Computed values

Formula, Space group, Method, Computed E_g [eV], experiment
BaPd(SeO3)2, C2/c, HSE06 hybrid DFT, 3.45, "band gap 2.15 eV (powder, diffuse reflectance absorption edge)"